## CoN (F-43m), -3% uniaxial strain along [110]
DFT-HSE06 results
calculated electronic band gap: 0.0 eV

## tetrataenite (NiFe), under biaxial strain of +0.5% in the (110) plane
LDA+SOC results
calculated electronic band gap: 0.0 eV

## TaAlPt3 (Cmcm)
DFT-HSE06 results
calculated electronic band gap: 0.0 eV

## zinc aluminum selenide (ZnAl2Se4) (I-42m), under biaxial strain of -1% in the (110) plane
DFT-HSE06 results
calculated electronic band gap: 3.0 eV
measured: ZnAl2Se4 (I-4): band gap = 3.52 eV (at 13 K, by optical spectroscopy, on a single crystal)